r2SCAN+D3(BJ) run on Mg2Zn2S3Te (Amm2), -3.6% uniaxial strain along [010] finished: average volume per atom = 23 Å3/atom
PBEsol run on CsTiO₆Cl (P312, #149), +1.2% biaxial strain parallel to (0001) finished: average volume per atom = 15 Å3/atom
PET-OMat-S (machine-learned potential) run on B₂NP (P-4m2, #115) finished: average volume per atom = 9 Å3/atom
r²SCAN run on MgAgZn2Se4 (I-42m) finished: average volume per atom = 24 Å3/atom
LDA run on In3AlP2As2 (Cm) finished: average volume per atom = 25 Å3/atom
PET-OMat-S (machine-learned potential) run on CdAl₂GeN₄ (I-42m, #121) finished: average volume per atom = 12 Å3/atom
HISS+SOC run on Hg₃NBr₃ (Pm, #6) finished: average volume per atom = 27 Å3/atom
HSE06 run on Ti2Rh4SiGe (Cmmm) finished: average volume per atom = 14 Å3/atom
r²SCAN run on AgCuHgGeSe₄ (I-4, #82) finished: average volume per atom = 25 Å3/atom
HSE06 run on Y2ScInN4 (Cmmm), -1% uniaxial strain along [010] finished: average volume per atom = 13 Å3/atom
PBEsol run on ZrGeSb (P4/nmm, #129), -1% axial strain in the [001] direction finished: average volume per atom = 20 Å3/atom
vdW-DF-C09 run on CuPt₃ (Pmmm, #47) finished: average volume per atom = 14 Å3/atom
PET-MAD-S 1.6 (machine-learned potential) run on MgZrPd₂ (I4/mmm, #139) finished: average volume per atom = 17 Å3/atom
PBEsol run on Ti₄AsN₂S (P-6m2, #187) finished: average volume per atom = 12 Å3/atom
TM run on BaZnGa3 (I-4m2) finished: average volume per atom = 21 Å3/atom
LDA run on In₂ZrBr₆ (P-3m1, #164) finished: average volume per atom = 29 Å3/atom
PBEsol run on LaZnGa (Ima2, #46) finished: average volume per atom = 22 Å3/atom
SCAN+rVV10 run on LaSc₃S₄ (Pm-3m, #221), +0.75% biaxial strain parallel to (001) finished: average volume per atom = 20 Å3/atom
PBEsol run on Ti₂N (Pmmn, #59) finished: average volume per atom = 12 Å3/atom; vs expt.: Ti2N (I41/amd): volume = 12.58 Å³/atom (diffraction)
HSE06+D3(BJ) run on TiMo₃S₆Te₂ (P3m1, #156) finished: average volume per atom = 18 Å3/atom
r²SCAN run on Sn4GeS5 (R-3m) finished: average volume per atom = 23 Å3/atom
HSE06+D3(BJ) run on Hf₂SnS₆ (C2/m, #12) finished: average volume per atom = 22 Å3/atom
r²SCAN run on Rh₃Si (P4/mmm, #123) (remark: doubtful) finished: average volume per atom = 13 Å3/atom
PBEsol run on VCoGe (P6₃/mmc, #194), -0.8% biaxial strain parallel to (0001) finished: average volume per atom = 12 Å3/atom
HSE06 run on CaNiN (P4₂/mmc, #131) finished: average volume per atom = 15 Å3/atom; vs expt.: volume = 14.98 Å³/atom (diffraction)
PET-OMat-S (machine-learned potential) run on Hf2MoN (Immm) finished: average volume per atom = 16 Å3/atom
SevenNet-0 (machine-learned potential) run on CsAuPbTe₂ (Cmme, #67) finished: average volume per atom = 42 Å3/atom
PBEsol run on MgHgZn₂S₄ (I-42m, #121) finished: average volume per atom = 21 Å3/atom
r2SCAN0 run on Hf₂ZrS₆ (Cm, #8), +1% axial strain in the [100] direction finished: average volume per atom = 23 Å3/atom
r2SCAN0+SOC run on Ca₂PdH₄ (I4/mmm, #139) finished: average volume per atom = 12 Å3/atom
r2SCAN+SOC run on Y₃PdZn₂ (P4/mmm, #123) finished: average volume per atom = 22 Å3/atom
PBEsol run on W₂Cu (P-3m1, #164) finished: average volume per atom = 15 Å3/atom